Calculated properties

| formula | symmetry | case | theory | calculated E_gap [eV] | experiment |
|---|---|---|---|---|---|
| CuIn4AlS8 | P-42m | - | HISS+SOC | 2.34 | - |
| MgCu2SiSeTe3 | Cm | - | hybrid DFT (HSE06) | 1.65 | - |
| SrPtTeO6 | P312 | ε_biax = -1.5% in the (0001) plane | r²SCANh+SOC | 3.73 | - |
| Zn5S2Se3 | I-4m2 | - | DFT (LDA) | 1.45 | ZnS0.4Se0.6 (alloy, F-43m): band gap 2.83 eV (film, optical transmittance) |
| Mg5Cu3 | Cmmm | in the Mg5Au3 lattice | HISS | 0.00 | - |
| Hf3ZrCN3 | I4mm | in the Hf3TiCN3 lattice | TPSS | 0.00 | - |
| HfTiVN3 | P3m1 | - | hybrid DFT (HSE06) | 0.00 | - |
| ZrTi3Si4 | Cm | uniaxially strained by -1% along [100] | r²SCAN+D3(BJ) | 0.00 | - |
| magnesium titanate | Pnma | in the MgSiO3 lattice | optB88-vdW | 2.58 | unstrained MgTiO3 (R-3): band gap 3.7 eV (298 K) |
| BaSr2CaS4 | Cmmm | - | RS-DDH | 3.77 | - |
| CoNi2CuAl4 | Pmmm | - | hybrid DFT (HSE06) | 0.00 | - |
| Mg4TaNbN6 | Cm | P = 2.5 GPa | mBJ | 2.44 | - |
| BaCa8As5P | P1 | - | hybrid DFT (HSE06) | 2.00 | - |
| CsCdAs | P4/nmm | - | DD-r²SCANH | 1.02 | - |
| KNa2ZnH5 | Immm | -1% biaxial strain in the (001) plane | hybrid DFT (HSE06) | 1.91 | - |
| Tl2O | P-3m1 | on the lattice of Cs2O | DFT (r2SCAN) | 0.52 | - |
| Si5C3 | Amm2 | P = 12 GPa | GFN1-xTB (tight binding) | 0.00 | - |
| Ca2CdTeO6 | R3 | - | hybrid DFT (HSE06) | 3.74 | Ca2CdTeO6 (P21/c): band gap 3.9 eV (powder, diffuse reflectance) |
| SbInS3 | R3c | - | DFT-PBEsol | 1.18 | - |
| InGa3Al2Sb6 | Cm | - | hybrid DFT (HSE06) | 0.82 | - |
| AlB2N3 | P3m1 | P = 10 GPa | DFT-PBEsol | 2.80 | - |
| WMo3 | Immm | - | SG4 | 0.00 | - |
| Ag2Te2Se | C2/m | - | hybrid DFT (HSE06) | 0.00 | - |
| Sr2OS | R-3m | in the Ba2OS lattice | HSEsol | 3.32 | - |